Crystal; Space group; Case; lab value; Functional; Remark; Atomic volume [Å³ per atom]
ordered BaSi0.75Ge0.25O3; P1; -; -; MACE-MPA-0 (machine-learned potential); -; 17.1
Ti2W3C2N3; P-6m2; -; -; MACE-MPA-0 (machine-learned potential); -; 10.0
LiCuSi4P6; Cm; -; -; HSE06; -; 18.3
Nb3Ru; Fm-3m; P = 5 GPa; -; AM05; -; 16.0
In2Ga2As3Sb; P3m1; at 0.5 GPa; -; PBEsol; -; 26.7
BaAg2SiS2Te2; C2; -; -; PBEsol+D3; -; 24.7
BaCu2SnS2Se2; C2; -; -; PBEsol; -; 24.0
Fr2SnCl4; I4/mmm; -; -; r2SCAN; -; 39.3
BaZnAgGe2; I-4m2; -; -; BEEF-vdW; -; 23.6
KAlTe2; I-42d; -; -; r2SCAN; -; 36.4
tetragonal zircon BiVO4; I41/amd; -; volume 14.63 Å³/atom (diffraction); r2SCAN; -; 14.3
W2Nb2Si7Ge; I4mm; -; -; r2SCAN+SOC; -; 14.2
ScNi4In; Cmmm; -; -; r2SCAN; -; 14.3
In3AlAsSb3; Pm; -; -; r2SCAN+D3(BJ)-ATM; -; 31.6
SrCaMgPAs; Cmc21; at 1 GPa; -; LDA; -; 23.9
HfPtPdZn; I-4m2; -; -; PBEsol; -; 15.6
IrCd2; Fm-3m; -; -; PBEsol; doubtful: two programs disagree under PBEsol; 20.6
Ag5Al; P4/mmm; uniaxially strained by -0.75% along [100]; -; EAM (force field); -; 16.9
Li4AgAu3S4; C2/m; -; -; r2SCAN; -; 19.1
CaTiPt2Ge; I-4m2; -; -; LDA; -; 18.2
delafossite PtCoO2; -; -; -; CHGNet 0.3.0 (machine-learned potential); -; 10.7
YTl2BiS4; P2/m; -; -; r2SCAN; -; 26.8
HfPdSi; Pnma; -; volume 16.05 Å³/atom (diffraction); r2SCAN; -; 16.0
KGaGeSe4; I-4; -; -; PET-OMAD-S+D3(BJ) (machine-learned potential); -; 26.9
BaSrPdAg; Amm2; -; -; PBEsol; -; 29.7
In4NSb3; P3m1; -; -; vdW-DF; -; 33.5
Sc2SbS; R-3m; -; -; AM05; -; 20.5
MgZr3; Cmcm; -; -; GAM; -; 23.1
Ti2CuAl8; P4/mmm; -; -; PBEsol; -; 15.5
Hf2RhAl3; R-3m; -; -; r2SCAN; -; 16.6
PdNi2Ga; P4/mmm; -; -; BLYP; -; 13.5
Y6BiO12; R-3; biaxial ε_∥ = -4.5%, (11-20) plane; -; r2SCAN+SOC; -; 13.3